| Compound | Symmetry | System | experiment | Theory | Remark | Result |
|---|---|---|---|---|---|---|
| Hf4Co7Ge6 | Im-3m | Nb substituting for Co (6-fold site), 1 in 14 | - | DFT-PBEsol | - | energy of substitution 0.72 eV |
| Zr3S | I-4 | (110) surface plane, t_film = 15.2 Å | - | DFT-PBEsol | - | E_vac − E_F 3.29 eV |
| Al4Co5Ta | P4/mmm | (101) surface plane, t_film = 8.2 Å | - | DFT-r2SCAN | - | mean distance to the closest neighbouring atom 2.450 Å; height difference between the highest and lowest nuclei in the film 7.691 Å; shortest interatomic distance 2.412 Å |
| Al2GaBAs4 | R3m | As_Al^0 defect (site 2 of 2), 32-site supercell | - | HSE12 | - | total magnetic moment per cell 0.014 Bohr magnetons; maximum local spin moment 0.005 Bohr magnetons |
| Pd9WMg2 | P4/mmm | Al_Mg defect, on 1 of 8 sublattice sites | - | DFT-HSE06 | - | energy of substitution -0.72 eV |
| LiTaIrAl | F-43m | (110) surface, 10.8 Å film | - | DFT-r2SCAN | - | mean distance to the closest neighbouring atom 2.585 Å; height difference between the highest and lowest nuclei in the film 11.17 Å; shortest interatomic distance 2.486 Å |
| In3PdCa3Ge2 | P-62m | (10-10) surface plane, t_film = 18.9 Å | - | optB88-vdW | doubtful | near-Fermi-level density of states (DOS, window half-width ≈ 0.2 eV) 0.434 states/eV per atom |
| Co4Ca4BC3 | I4mm | - | - | OFR2 | doubtful: it includes the strain energy of another functional's geometry | E_mix (ref. CaCoC and CaCoB, both P4/nmm) 4.638 meV per atom |
| Au3Pd3Sc | R-3 | (0001) surface plane, t_film = 9.3 Å | - | DFT (LDA) | doubtful: it includes the strain energy of another functional's geometry | surface energy 1.62 J m⁻² |
| MgVGe | P4/nmm | (100) surface, 3.8 Å film | - | MACE-MPA-0 (machine-learned potential) | - | surface energy 1.28 J m⁻² |
| RuCeAsO | P4/nmm | - | - | DFT (LDA) | - | magnetic moment per atom 0.15 μB/atom |
| CaBa4Te5 | R-3m | (11-20) surface plane, t_film = 9.6 Å | - | MS0 | - | calculated energy band gap 2.03 eV |
| MnSe2O5 | C2/c | (001) surface plane, t_film = 12.7 Å | - | r2SCAN+rVV10 | - | conduction band minimum below the vacuum level 2.98 eV |
| Sc2O2ClBr | Pmm2 | - | - | DFT (LDA) | doubtful | electron effective mass m* 1.60 m_0 |
| SrAg3Ga9 | P-1 | neutral Ga vacancy (site 5 of 5), 26-atom cell, from the pure elements | - | DFT (LDA) | doubtful: it includes the strain energy of another functional's geometry | formation enthalpy 0.68 eV |
| Al8P7As | Amm2 | V_Al^0 defect (site 5 of 6), 32-site supercell | - | r2SCAN+D3(BJ) | - | calculated energy separation between the highest filled and lowest empty states 0.000 eV |
| Sn2InCu | P4/mmm | - | - | DFT-r2SCAN | - | near-Fermi-level density of states (DOS, window half-width ≈ 0.4 eV) 0.388 states/eV per atom |
| monoclinic Sr2SiO4 | - | Cd_Si defect, on 1 of 4 sublattice sites | - | DFT-r2SCAN | doubtful: two programs disagree under PBEsol | total magnetic moment per cell 2 Bohr magnetons; maximum local spin moment 0.615 Bohr magnetons |
| CdYCsBr6 | P312 | - | - | optB88-vdW | doubtful | m_h* (harmonic average over directions) 4.638 m_0 |
| ScPtAg | P21/m | - | - | BEEF-vdW | - | calculated energy band gap 0.00 eV |
| NiIr4W5 | P4/mmm | (101) surface plane, t_film = 10.8 Å | - | DFT-PBEsol | - | near-Fermi-level density of states (DOS, window half-width ≈ 0.2 eV) 0.771 states/eV per atom |
| AlGa5N4P2 | R3 | Al_Ga^0 defect (next to 4 N), 24-site supercell | - | DSH | - | calculated width of the largest electronic gap close to E_F 1.667 eV; calculated energy separation between the highest filled and lowest empty states 1.667 eV |
| AlZn3 | P4/mmm | (110) surface plane, t_film = 7.8 Å | - | DFT-HSE06 | - | near-Fermi-level density of states (DOS, window half-width ≈ 0.2 eV) 0.352 states/eV per atom |
| SnPd2Sc | P6_3/mmc | (10-10) surface plane, t_film = 3.9 Å | bulk SnPd2Sc (Fm-3m): band gap 0 eV (a metal, no gap) | r2SCAN+SOC | - | calculated energy band gap 0.00 eV |
| In7P2As2Sb3 | P1 | Sn_Sb defect (site 1 of 3), on 1 of 6 sublattice sites | - | DFT-PBEsol | - | unit-cell parameter a 4.332 Å; unit-cell parameter b 9.885 Å; unit-cell parameter c 10.82 Å; ⟨d_NN⟩ (dopant site, 4-fold coordination) 2.771 Å; per-atom volume change ΔV/V_0 -0.080 % |
| PbO2 | C2/m | (100) surface, 7.8 Å film | - | HISS | - | conduction band minimum below the vacuum level 7.26 eV |
| Mo3TaGe7Si | Pm | V_Ge^0 defect (next to 5 Ge and 5 Mo), 24-site supercell | - | DFT-r2SCAN | - | near-Fermi-level density of states (DOS, window half-width ≈ 0.4 eV) 0.442 states/eV per atom |
| Ge18S18AsSe17 | - | isolated sheet | - | DFT-PBEsol | doubtful | E_vac − E_F 3.95 eV |
| RuTiBa2O6 | P4/mmm | V_O^0 defect (next to 2 Ru), supercell size: 40 atoms, reference: pure elements | - | DFT-r2SCAN | - | formation enthalpy 3.88 eV |
| Ca3CoIn3Sn2 | P-62m | neutral In-on-Ca antisite, 27-atom cell, from the pure elements | - | PET-OMAD-S (machine-learned potential) | - | formation enthalpy 1.05 eV |
| M-type GdTaO4 | C2/c | Lu substituting for Ta, 1 in 4 | - | DFT-r2SCAN | - | energy of substitution 4.08 eV |
| Fe2Co3Ni2 | C2/m | - | - | DFT-PBEsol | - | ΔH_f 0.00 eV/atom |